DFT results

[r2SCAN+rVV10] Mn2P2S3Se3 in R3: E_form = -0.62 eV per atom
[DFT (PBEsol)] B4N3As in Pmm2, +1% biaxial strain in the (100) plane, other dimensions held: nearest-neighbor distance averaged over all atoms = 1.658 Å, shortest bond length from B to its first coordination sphere = 1.577 Å, longest B–neighbour distance in the first coordination sphere = 1.698 Å
[PET-OMat-S (machine-learned potential)] MnCoPd3Ni3 in P4mm, under uniaxial strain of -2% in the [001] direction: V/N = 12.9 Å³/atom
[PET-OMat-S (machine-learned potential)] In2GaSb2Bi in Imm2, under uniaxial strain of -3% in the [001] direction: V/N = 35.3 Å³/atom
[SevenNet-0 (machine-learned potential)] Sr3Hf2NbO9 in P-3m1: incompressibility = 157 GPa
[DFT (PBEsol)] Pd4In5Ga3 in P-43m: E_form = -0.40 eV per atom
[MACE-MPA-0+D3(BJ) (machine-learned potential)] rock-salt CsI: V/N = 55.4 Å³/atom; vs measured: CsI (Pm-3m): volume = 47.62 Å³/atom (diffraction)
[rev-vdW-DF2] Sn7MgO8 in R3m: ρ_calc = 5.559 g/cm³, nearest-neighbor distance averaged over all atoms = 2.177 Å, a = 3.778 Å, c lattice constant = 71.26 Å, average nearest-neighbor distance at the 2-coordinate Mg site = 2.068 Å
[SevenNet-l3i5 (machine-learned potential)] Ag2ZnPbS4 in I-42m, +1.2% biaxial strain in the (100) plane: energy difference ΔE with respect to the unstrained lattice = 0.823 meV per atom, half-trace of the in-plane stress tensor (compression negative) = 0.457 GPa
[DFT-LDA] Pb3SnS4 in P4/mmm, +2.4% (110) biaxial strain: energy difference ΔE with respect to the unstrained lattice = 13.46 meV per atom, half-trace of the in-plane stress tensor (compression negative) = 3.525 GPa
[DFT-LDA] SnPtS4 in C2/m, +1.5% (001) biaxial strain (remark: doubtful): harmonic mean of the directional hole effective masses = 0.702 mₑ
[DFT (PBEsol)] NiBe3 in Pm-3m: V/N = 8.3 Å³/atom
[PET-MAD-S 1.6+D3(BJ) (machine-learned potential)] In2Ga2Se3Te in P3m1: lowest zone-centre optic mode frequency (negative when imaginary) = 18.17 cm-1
[vdW-DF2] PbSrZr2O6 in Amm2 (remark: doubtful: it includes the strain energy of another functional's geometry): E_form = -3.23 eV per atom
[DFT (PBE)] γ-Ge3N4 in Fd-3m, at 6 GPa (remark: doubtful): harmonic mean of the directional hole effective masses = 0.875 mₑ
[DFT (PBEsol)] WTi3Si2V2 in Pm: ρ_calc = 6.968 g/cm³, nearest-neighbor distance averaged over all atoms = 2.577 Å, a = 4.395 Å, cell parameter along the b axis = 3.266 Å, c lattice constant = 8.082 Å, conventional unit-cell parameter β = 94.11 deg
[HSEsol] WSSe, sheet: theoretical Eg = 2.39 eV
[DFT (PBEsol)] Sc3AlN4 in P-6m2: theoretical minimum vertical band gap = 1.640 eV
[RPBE] TiVO4 in P2 (remark: doubtful: the average over energy may be far from the value at the Fermi level itself, and can even change the other way): spin polarization around the Fermi energy = 79.27 %
[EAM (force field)] AgAl3 in P4/mmm, -3% (001) biaxial strain: lowest zone-centre optic mode frequency (negative when imaginary) = 91.64 cm-1
[DFT (PBEsol)] Ru3Ni5Ge2Si2 in P3m1, +0.8% (0001) biaxial strain: perpendicular strain ε⊥ along the (0001) normal = -0.716 %
[rigid-ion Morse (force field)] bridgmanite (MgSiO3) in Pnma, +0.75% uniaxial strain along [100]: energy difference ΔE with respect to the unstrained lattice = 0.547 meV per atom, applied uniaxial stress (σ > 0 for tension) = 2.652 GPa
[PBE+D3(BJ)] In3GaSe2S2 in R3m: theoretical Eg = 0.60 eV
[PET-OMat-S (machine-learned potential)] CsMnCl3 in R-3m, -3% uniaxial strain along [1-100] (remark: not the ground state): energy difference ΔE with respect to the unstrained lattice = 2.263 meV per atom, applied uniaxial stress (σ > 0 for tension) = -0.812 GPa
[MACE-MPA-0 (machine-learned potential)] romarchite (SnO), initial symmetry P4/nmm (remark: doubtful: it includes the strain energy of another functional's geometry): relative energy E_rel (reference: Cmc21 structure) = -121.5 meV per atom
[DFT (PBE)] ScBiSb2Se2Te4, 2D sheet, uniaxial Δa/a0 = +3%, with a the shortest lattice vector: harmonic mean of the directional hole effective masses = 0.975 mₑ, energy difference ΔE with respect to the unstrained lattice = 4.847 meV per atom, in-plane uniaxial stress (+ tensile, − compressive) = 1.655 N/m
[AM05] delafossite YCuO2 in R-3m, P = 1.5 GPa (remark: doubtful): electron effective mass = 0.66 mₑ
[r2SCAN meta-GGA] Ni2ReSn in Fm-3m, using the Ni2MnSn cell parameters: total magnetic moment per atom = 0.46 μB/atom
[MACE-MPA-0+D3(BJ) (machine-learned potential)] HfZr3O8 in Pm, +2.4% biaxial strain in the (001) plane: energy difference ΔE with respect to the unstrained lattice = 10.78 meV per atom, half-trace of the in-plane stress tensor (compression negative) = 5.769 GPa
[DFT (PBE)] Pb2SSe in Imma: V/N = 28.6 Å³/atom
[LDA+SOC] alpha-Bi2Se3: theoretical Eg = 0.29 eV; vs measured: band gap = 0.27 eV (tetradymite, 298 K)
[DFT (PBEsol)] TaBiV2O10 in P4: electron effective mass = 1.12 mₑ